Computed values

compound; space group; theory; remark; heat of formation [eV atom⁻¹]; experiment
Ta3V3N4; P4mm; r²SCAN; -; -1.1; -
SrAl2O4; P21; r²SCAN+D3(BJ); -; -3.4; formation enthalpy -2325 kJ/mol (298 K, Barin's thermochemical tables)
Nb3W3Mo3MnFe2; Imm2; r²SCAN; doubtful; 0.1; -
Ir3Si; I4/mcm; RPA@r²SCAN; doubtful: it includes the strain energy of another functional's geometry; -0.4; formation enthalpy -36.7 kcal/mol (298 K)
YCuNiP2; I-4m2; r²SCAN; -; -0.9; -
ordered Sc0.5Al0.25Ga0.25N; C2/m; vdW-DF3-opt2; -; -1.4; -
Sc4CS3; Cmmm; TM; -; -1.8; -
Ga2BP3; I-4m2; LDA; -; -0.2; -